Formula & Symmetry & System & Theory & Remark & Highest optical phonon frequency at Γ [cm-1] & observed \\
\hline
InGa3P3Sb & P3m1, trigonal & - & PBEsol & without LO-TO splitting & 361 & - \\
CoPtNi3Al3 & P4mm & - & HSE06 & without LO-TO splitting & 402 & - \\
thallium pentasulfide & C2/m, monoclinic & - & PET-MAD-S 1.6 (machine-learned potential) & without LO-TO splitting & 496 & - \\
Sr2Ti2Sb2OF2 & I4/mmm, tetragonal & - & PET-OMat-S (machine-learned potential) & without LO-TO splitting & 474 & - \\
MoAl2 & I4/mmm, tetragonal & - & HSE06 & without LO-TO splitting & 317 & - \\
Ba4PbO5 & I4/m, tetragonal & - & MACE-MPA-0 (machine-learned potential) & without LO-TO splitting & 276 & - \\
Co3In2 & P-3m1 & - & PBEsol & without LO-TO splitting & 241 & - \\
V5MoFe4 & P4/mmm & - & rVV10 & without LO-TO splitting & 322 & - \\
PdAgB2F8 & P-3m1, trigonal & - & SevenNet-l3i5 (machine-learned potential) & without LO-TO splitting & 1049 & - \\
Hf5Zn & P4/mmm, tetragonal & - & PBEsol & without LO-TO splitting & 170 & - \\
scandium phosphide & P63/mmc, hexagonal & - & PET-OMat-S (machine-learned potential) & without LO-TO splitting & 333 & - \\
Y3FeSn & Pm-3m, cubic & - & PET-OMat-S (machine-learned potential) & without LO-TO splitting & 170 & - \\
BaMg5Au2 & Immm, orthorhombic & - & MACE-MPA-0 (machine-learned potential) & without LO-TO splitting & 281 & - \\
TeAsBr & P21/m & - & rev-vdW-DF2 & without LO-TO splitting & 219 & - \\
YSc2As3 & I4/mmm, tetragonal & - & r²SCAN & without LO-TO splitting & 229 & - \\
ordered Hf0.5Zr0.5 & P-6m2, hexagonal & (0001)-plane biaxial strain: +3%, cell clamped out of plane & SevenNet-l3i5 (machine-learned potential) & without LO-TO splitting & 83 & - \\
carbon dioxide & Pbcn, orthorhombic & at 8 GPa & SevenNet-0+D3(BJ) (machine-learned potential) & without LO-TO splitting & 2488 & CO2 (alpha-CO2 (cubic), Pa-3): highest zone-centre phonon 2344 cm⁻¹ (film, 65 K, infrared transmission spectroscopy) \\
Y4CoTe3 & Cmmm, orthorhombic & - & SevenNet-l3i5 (machine-learned potential) & without LO-TO splitting & 168 & - \\
TaNbIr & Fmmm, orthorhombic & - & HSE06 & without LO-TO splitting & 249 & - \\
Sc2CrCu9 & P4/mmm, tetragonal & - & PET-OMat-S (machine-learned potential) & without LO-TO splitting & 242 & - \\
W2Fe3P & P63/mmc, hexagonal & - & PET-OMat-S (machine-learned potential) & without LO-TO splitting & 445 & - \\
C38H40Cl6N6O2S2 & P-1, triclinic & at 0.5 GPa & rVV10 & without LO-TO splitting & 3117 & - \\
La3LuSc2O9 & P3m1 & - & SevenNet-0 (machine-learned potential) & without LO-TO splitting & 687 & - \\
LaMn2SiGeC & P4mm & - & PET-OMat-S (machine-learned potential) & without LO-TO splitting & 448 & - \\